formula, symmetry, case, measured, theory, remark, result
Si4B4O7N4H2, Pm, -, -, r2SCAN+rVV10, no self-trapped carrier was found, hole self-trapping energy 0.00 eV
LiB2, P6/mmm, -, -, r2SCAN, -, crystal density 1.79 g/cm3; atomization energy per atom 4.67 eV per atom; electronic density of states at the Fermi level N(EF) 0.23 per eV per atom
In2CrMo5S6, Pm, -, -, r2SCAN+rVV10, -, volume 20 Å3/atom
Y6HfTcSi8O28, P1, (011) surface, -, r2SCAN, may be polar, E_surf 1.2 J/m²
BaTa2O3(PO4)2, R32, -, -, r2SCAN, -, crystal density 5.54 g/cm3; atomization energy per atom 6.46 eV per atom
Mg6Cd2InSe9, P1, -, -, HSEsol, -, ΔEf -1.1 eV per atom
KGa2TiSbO8, P42/m, -, -, r2SCAN, -, weighted surface energy γ̄ (Wulff shape) 0.70 J/m²; surface area fraction of the dominant form on the equilibrium crystal shape 76 %; Wulff shape flatness 1; degree of elongation of the equilibrium particle shape 2.23; degree of sphericity of the equilibrium crystal habit 0.81; formation energy of a 5 nm nanoparticle -2.161 eV per atom
Li2Ni2Ga3, Cmmm, "(001) surface plane, NM calculation", -, r2SCAN, -, E_surf 0.6 J/m²
Ga13Sb12Se13, P3, -, -, r2SCAN+D4, -, crystal density 4.97 g/cm3; energy relative to the most stable decomposition products 45 meV per atom
NiU2O6, P321, -, -, r2SCAN+U, -, ΔEf -3.1 eV per atom
Ni2Pt2H, R-3m, -, -, r2SCAN, -, rigidity modulus 85 GPa; elastic modulus 225 GPa
Cs2InAlTe4, C2, -, -, r2SCAN+rVV10, -, ΔEf -0.9 eV per atom
ZnFeCr4O8, F-43m, (110) surface plane, -, r2SCAN, -, E_surf 1.6 J/m²
CuBe2GaSe4, I-42m, (102) surface plane, -, r2SCAN, -, E_surf 0.5 J/m²
Cs2Cu2ThS4, Pnnm, -, -, HSE06, -, ΔEf -1.3 eV per atom
LaYGe2O7, Imma, -, -, r2SCAN, -, rigidity modulus 106 GPa; elastic modulus 271 GPa
Mn2TiO6, P42/mnm, -, -, r2SCAN, -, calculated energy gap 0.9 eV
NaSr2Zr4Zn12, R3m, -, -, r2SCAN+rVV10, -, volume 21 Å3/atom
ordered Zr1.5Ti1.5Mo2Te1.5Se3.5S5, P1, -, -, r2SCAN+rVV10, -, magnetization M 0.0 μB/atom
Dy7InI8Cl16, P2, (101) surface plane, -, r2SCAN+rVV10, 4f levels left out, ionization potential 7.3 eV
LiOH·H2O, Ama2, -, -, r2SCAN+rVV10, -, incompressibility 42 GPa
alpha-Fe2O3, -, -, volume 10.06 Å³/atom (diffraction), r2SCAN+U+rVV10, -, volume 10 Å3/atom
delta-LiAlO2, -, "ion: O, by: vacancy, directions: 3", -, a learned potential (on structures that it relaxed and DFT didn't), -, "3D percolation barrier for oxygen vacancy hopping, computed with a machine-learning force field (MLFF) 2.40 eV"
KBa2Au4, I-42d, (103) surface plane, -, r2SCAN, -, E_surf 0.4 J/m²
Cu2SiTe3, Cc, (101) surface plane, -, r2SCAN, may be polar, E_surf 0.4 J/m²
ScIrMo3O12, R-3, -, -, r2SCAN+U, -, calculated energy gap 2.1 eV
WSeS, P-3m1, -, -, r2SCAN+rVV10, -, volume 19 Å3/atom
Sm4RhSn4, Pnma, -, -, r2SCAN, -, ΔEf -0.8 eV per atom
PaNS, Pnma, -, -, optB86b-vdW, -, calculated energy gap 0.7 eV
Li4ZnWO6, C2/m, -, -, HSE06, -, magnetization M 0.0 μB/atom
NaBiS2, Ccc2, -, -, r2SCAN, -, magnetization M 0.0 μB/atom
Sr2HfO4, Pbca, -, -, HSE06, -, magnetization M 0.0 μB/atom